As4CsNi4Y(001) surface [P4/mmm], NM calculation by DFT-r2SCAN → work function 1.04 eV
Si: silicon with 3 P added and 4 Si removed, in charge state +1, structure 2c4a44 by PBEsol → energy relative to the initial configuration -1.52 eV
BaIrLi [P4/nmm] by r2SCAN+rVV10 → ΔEf -0.01 eV per atom
BiCa2I [Fd-3m], H in an interstitial position (H_i) by the study of a defect (r2SCAN, against HSE06's band edges) → ΔEf of the defect at midgap under optimal growth conditions for its formation 0.96 eV, formation energy of interstitial H⁺ with the Fermi level at the valence band maximum (H2 gas reference) 0.80 eV
single hole in the rutile polymorph of SnO2 subjected to +1% and −2% strains by PBEsol+U → polaron stabilisation energy 0.972 eV, activation barrier for site-to-site hopping 0.489 eV, optical depth of the trap 2.46 eV
Ge2IrLa2(001) surface [C2/m] by r2SCAN+rVV10 → surface energy per unit area 1.01 J/m2
LuRbS2 [R-3m] by an optimally tuned hybrid with spin-orbit coupling → calculated Eg 3.91 eV [observed: LuRbS2 (R-3m): optical gap = 4.0 eV (at room temperature, from photoluminescence excitation spectra, on an Eu-doped single crystal)]
BaBr2O3 [Cmc2_1] by DFT-r2SCAN → volume 23.3 A^3/atom